First-principles data

formula	space group	case	measured	theory	remark	net magnetization [μB per atom]
NaLa2FeO6	R-3, no. 148	+2% (11-20) biaxial strain	-	PBEsol	-	0.30
CoPt2Fe	I-4m2	-	-	PBEsol	-	1.33
PdV2O4	Imma, no. 74	-	-	PBE+U	-	0.29
CoPt	Pm-3m, no. 221	-	CoPt (P4/mmm): net moment 1.2 μB/atom	PBE	-	1.17
thiospinel CuCr2S4	-	external pressure of 1.5 GPa	CuCr2S4 (spinel, Fd-3m) at ambient pressure: saturation moment per atom 0.654 μB (4 K)	HSE06	-	0.76
Ru2FeBi	Fm-3m, no. 225	constrained to the Ru2FeSn lattice	-	BLYP	-	1.11
Cu2NbBiO6	R-3, no. 148	-	-	PBEsol	-	0.20
Ca2Ni2SiO7	P-421m, no. 113	-	-	r2SCAN	-	0.00
Fe2Co4PbSi	R-3m	-0.5% biaxial strain in the (0001) plane	-	PBEsol	-	1.16
maricite-type NaMnPO4	-	(100) biaxial strain, ε∥ = -1.5%, ε⊥ = 0	-	PBEsol	not the ground state	0.71
CoPd	P-6m2, no. 187	-	CoPd (alloy, Fm-3m): saturation moment per atom 1.165 μB (magnetic induction)	PBEsol	-	1.11
Na2CoTi3O8	R3	-	-	PBE+U	-	0.00
ZnCuIn4O8	F-43m, no. 216	-	-	r2SCAN+D3(BJ)	-	0.07
Hf2CoNi3Si4	C222, no. 21	-	-	LDA	doubtful: the smearing may have much effect on the result	0.00
Co3NiSiPb	P3m1	-0.5% uniaxial strain along [0001]	-	PBEsol	-	0.38
CoCu2In	P2/m	on the lattice of CoCu2Al	-	revTPSS	-	0.00
Ni2WSb	Fm-3m, no. 225	-	-	AM05	-	0.00
SrMnCoAs2	I-4m2, no. 119	-	-	LDA	-	0.16
CrVS4	P2/m, no. 10	-	-	PBE+D3(BJ)	-	0.00
BiVS4	P-6m2, no. 187	+1.2% uniaxial strain parallel to [1-100]	-	LDA	-	0.10
KNiZrF7	Cmcm	-	-	r2SCAN	-	0.20
YbReMnSb2	P3m1, no. 156	uniaxially strained by +1.5% along [0001], zero transverse strain	-	PBE	4f moments left out	0.46
Fe5CoPtNi	P4/mmm, no. 123	+1.6% uniaxial strain parallel to [010]	-	PBEsol	-	1.92
MnFeNi6	P4/mmm, no. 123	-	-	PBE	-	1.21
V2HfMoS8	Cmmm	-	-	PBEsol	-	0.10
IrCoNiAl	F-43m, no. 216	-	-	WC	-	0.54
RhCu	Pmma, no. 51	-	-	PBE	-	0.37
CsMnCl3	R-3m, no. 166	uniaxially strained by +3% along [1-100], zero transverse strain	-	PBEsol	not the ground state	1.00
AgCo3	Pm-3m, no. 221	-	-	PBEsol	-	1.32
GdNi5As3	Cmcm	-	-	PBE+U	-	0.00
half-Heusler MnPtSb	-	-	saturation moment per atom 1.38 μB (C1b, 0 K, slowly cooled from 850 C, ordered)	PBEsol	-	1.33
B20 MnSi	-	-	saturation moment per atom 0.2 μB (below Curie temperature)	r2SCAN+rVV10	-	1.00